GGA-PBE gives a (010)-oriented slab of TaMo (~9 Å slab cut parallel to {110} of the cubic parent structure, with W occupying the outermost Ta sites) a work function of 4.59 eV.
LDA predicts that a (11-20)-oriented wurtzite ZnSe surface [#186] (t_film = 7.9 Å) has a calculated smallest direct gap of 2.382 eV. In the lab, ZnSe (P63mc) shows a band gap of 2.87 eV (at 15 K, by transmission spectroscopy, on a single crystal).